First-principles data

[vdW-DF-cx] Be₃ZnS₂Te₂ (R3m, No. 160), (112̄0) surface, 3.8 Å thick layer: electron affinity = 2.81 eV
[HSEsol] ScAlN₂ (P4/mmm, No. 123), (110) surface, 8.7 Å thick layer: computed band gap = 2.49 eV
[DFT-PBEsol] GaAlO3 (R3c): lattice constant a = 4.883 Å, lattice constant c = 13.18 Å, density = 5.297 g/cm³, mean distance to the nearest neighbour = 1.883 Å, shortest distance between two atoms = 1.875 Å
[PBE0@PBE] rocksalt silver chloride, (001) surface, 16.6 Å thick layer: electron affinity = 3.81 eV; vs experiment: AgCl (Fm-3m): electron affinity = 3 eV
[DFT-PBEsol] TiTaAl₄ (Amm2, No. 38), (010) surface, 3.9 Å thick layer: mean distance to the nearest neighbour = 2.731 Å, distance between the film's outermost nuclei = 2.091 Å, shortest distance between two atoms = 2.637 Å
[DFT (LDA)] manganese sulfide (Fm3̄m, No. 225), (110) surface, 5.1 Å thick layer: surface energy = 0.93 J/m2
[PET-OMat-S (machine-learned potential)] CrSn₂ (P6₂22, No. 180): energy of formation = 0.37 eV/atom
[DFT-PBEsol] YLaSiGeO₇ (P1, No. 1): volume = 14.1 Å³/atom
[DFT (LDA)] monoclinic hafnium oxide, (010) surface, 5.2 Å thick layer: ionization energy = 4.01 eV
[DFT-r2SCAN] molybdenum disulfide, Br_S center in a sheet, 1/24 substitution: lattice constant a = 3.203 Å, height between the outermost atoms = 3.394 Å, mean distance from the doped site to its 3 nearest neighbours = 2.633 Å, change in area per atom = 1.213 %
[DFT-HSE06] H2Cd2O2BrCl (P3m1), S substituting for Br, 1 in 4 (remark: doubtful): net spin moment of the cell = 1 μB, largest spin moment on one atom = 0.539 μB
[DFT (LDA)] Ti₃CN₂ (P3̄m1, No. 164), (101̄0) surface, 5.2 Å thick layer (remark: doubtful: it includes the strain energy of another functional's geometry): surface energy = 3.65 J/m2
[DFT (LDA)] manganese selenide, (001) film, t ≈ 8 Å, outermost Mn atoms replaced with Zn: work function = 4.70 eV
[PBE+D3(BJ)] zinc silicon nitride (R3m, No. 160), (112̄0) surface, 9.3 Å thick layer: ionization energy = 5.41 eV
[DFT-HSE06] GST124 (R3m, No. 160), sheet, 1 monolayer (remark: doubtful): electron affinity = 4.81 eV
[DFT-PBEsol] Ba₃N (P3̄1m, No. 162), V_Ba⁰ center, 24-atom supercell: density of states within about 0.4 eV of the Fermi level = 0.821 states/eV per atom
[optB86b-vdW] Zr₂Sn₂S₇Se (Cm, No. 8), V_S⁰ center (site 3 of 5), 24-atom supercell: computed widest gap near the Fermi level = 0.361 eV, computed gap between filled and empty levels = 0.361 eV
[MACE-MPA-0+D3(BJ) (machine-learned potential)] TiSiC₂ (P3m1, No. 156): bulk modulus = 193 GPa
[DFT-PBEsol] yttrium oxide, (100) film, t ≈ 11 Å, outermost O atoms replaced with S: mean distance to the nearest neighbour = 2.230 Å, height between the outermost atoms = 11.76 Å, distance from a replaced site to the nearest atom of the rest of the film = 2.673 Å
[RPBE] rubidium hexafluoroarsenate (R3̄, No. 148), (112̄0) surface, 7.8 Å thick layer: electron affinity = 4.04 eV
[DFT-PBE] CaZnF₄ (I4₁/a, No. 88), (001) surface, 5.6 Å thick layer: surface energy = 0.38 J/m2
[DFT-HSE06] Zn₂SSe (P3m1, No. 156): computed smallest direct gap = 2.542 eV
[PBEsol+D3(BJ)] rhombohedral bismuth selenide (R3̄m, No. 166), sheet, 3 ML: computed smallest direct gap = 0.382 eV; vs experiment: Bi2Se3 (tetradymite-type, 2 quintuple layers, R-3m): optical gap = 0.8 eV (few layers, film, 2 layers, optical absorption)
[MACE-MPA-0 (machine-learned potential)] LaBa₂TaO₆ (C2/m, No. 12), (010) surface, 12.1 Å thick layer: surface energy = 1.05 J/m2
[rev-vdW-DF2] TiCrTe₄ (C2/m, No. 12), sheet, 1 monolayer: energy of formation = -0.32 eV/atom
[DFT-PBEsol] BC₂N (P222₁, No. 17), (110) surface, 5.1 Å thick layer: mean distance to the nearest neighbour = 1.392 Å, distance between the film's outermost nuclei = 3.907 Å, shortest distance between two atoms = 1.353 Å
[DFT-PBE] B2 iron monoaluminide, (110) surface, 10.1 Å thick layer (remark: doubtful: it includes the strain energy of another functional's geometry): surface energy = 1.92 J/m2
[PBE+D3(BJ)] SrZn₁₃ (Fm3̄c, No. 226), Au_Zn center (12-fold site), 1/26 substitution: density of states within about 0.4 eV of the Fermi level = 0.156 states/eV per atom
[DFT-PBE] B27 titanium monosilicide, (010) surface, 5.5 Å thick layer: surface energy = 1.90 J/m2
[DFT-r2SCAN] InGaAl₂N₄ (Cm, No. 8), Gaᵢ⁰ center, 32-atom host supercell, chemical potentials taken from the elemental phases: defect formation energy = 7.58 eV
[DFT-PBEsol] InGaAs₂ (Cm, No. 8), (010) surface, 4.1 Å thick layer: computed band gap = 1.52 eV; vs experiment: bulk Ga0.5In0.5As (alloy, F-43m): band gap = 0.81 eV
[DFT-r2SCAN] fluorite-type cobalt disilicide: density of states within about 0.4 eV of the Fermi level = 0.316 states/eV per atom